YAlO3 (yttrium orthoaluminate) (R-3c), +1.5% axial strain along [0001] at fixed cross-section / PBEsol / lowest zone-center optical phonon frequency (negative if imaginary) -47.73 cm^-1 / mean electronic dielectric constant ε∞ 4.279; vs experiment: unstrained YAlO3 (orthorhombic distorted perovskite (Pbnm), Pnma): electronic permittivity = 3.677 (single crystal, along a, 300 K, spectroscopic ellipsometry)
PtNi3Pb2Si2 (Pm) / SevenNet-l3i5 (machine-learned potential) / lowest zone-center optical phonon frequency (negative if imaginary) 51.81 cm^-1
Sc2PbSnO6 (R3) / PBE / hole effective mass (harmonic mean over directions) 2.915 m0
NaAgF2 (P3m1) / PET-MAD-S 1.6 (machine-learned potential) / formation enthalpy -2.06 eV atom⁻¹
CSTa2 (R-3m), biaxial ε∥ = -2.4%, (10-10) plane / PET-OMAD-S (machine-learned potential) (remark: without LO-TO splitting) / highest phonon wavenumber at q = 0 (without LO–TO splitting) 710 cm^-1
BaO6PbTi2 (Pmm2), biaxial ε∥ = -0.8%, (010) plane / r²SCAN+rVV10 / theoretical VBM–CBM gap 2.31 eV
stannite-type CZGSe, at 4 GPa / LDA / atomic volume 20.5 A^3/atom; vs experiment: Cu2ZnGeSe4 (I-42m) at ambient pressure: volume = 21.73 Å³/atom (diffraction)
CrSBr (chromium sulfur bromide), two-dimensional crystal, +2.4% in-plane uniaxial strain perpendicular to the shortest lattice vector / MS2 / E_vac − E_CBM 5.15 eV
cubic CaZrO3 (Pm-3m), at 6 GPa / PBE0@PBE / theoretical Eg^dir 6.370 eV
Ge2SeTe, two-dimensional crystal, +2% equibiaxial in-plane strain / r²SCAN+rVV10 / E_vac − E_VBM 4.62 eV
GeSi9 (I-4m2) / MACE-MPA-0 (machine-learned potential) / atomic volume 20.7 A^3/atom
Pd4S5F3 (Imm2), at 12 GPa / r2SCAN / electronic density of states near the Fermi level (within about 0.4 eV) 0.537 states/eV per atom
TaWAl10 (P312) / MACE-MPA-0 (machine-learned potential) / formation enthalpy -0.18 eV atom⁻¹
BaTe3Zr (Pnma) / HSE06 / theoretical VBM–CBM gap 0.36 eV
CoCu2Ni (P4mm), biaxial ε∥ = -3.6%, (001) plane / r2SCAN / total magnetic moment per atom 0.56 μB per atom
PtSe2Te2V (P3m1), using the TaPtSe2Te2 cell parameters / rev-vdW-DF2 / electronic density of states near the Fermi level (within about 0.2 eV) 0.550 states/eV per atom / spin polarization near EF 63.07 % / largest atomic spin magnetic moment 1.396 Bohr magnetons
MgO2Zn (R-3m) / HSE06@PBE / theoretical VBM–CBM gap 4.18 eV; vs experiment: MgO2Zn (alloy, P63mc): band gap = 4.5 eV (film)
AsGa5P4 (Imm2) / PBE / electron band mass 0.08 m0
Bi4I4SSe3 (Pm) / PBE+D3(BJ) / formation enthalpy -0.60 eV atom⁻¹
WSeS (tungsten sulfoselenide) (P-6m2), -2.25% [11-20] uniaxial strain / LDA / theoretical Eg^dir 1.647 eV; vs experiment: WSeS (alloy, P63/mmc): optical gap = 1.77 eV (1 layer, micro-photoluminescence peak)
WVO4 (Pna21) / PBE+U / formation enthalpy -2.29 eV atom⁻¹
Nb5Zr (P2/m) / MACE-MPA-0 (machine-learned potential) / lowest zone-center optical phonon frequency (negative if imaginary) 69.43 cm^-1
InN (indium(III) nitride) (P63/mmc) / PBEsol / theoretical VBM–CBM gap 0.00 eV; vs experiment: InN (P63mc): band gap = 0.7 eV (300 K, direct)
InAlNSb (R3m), -1% biaxial strain in the (0001) plane / LDA / out-of-plane strain normal to (0001) 0.807 %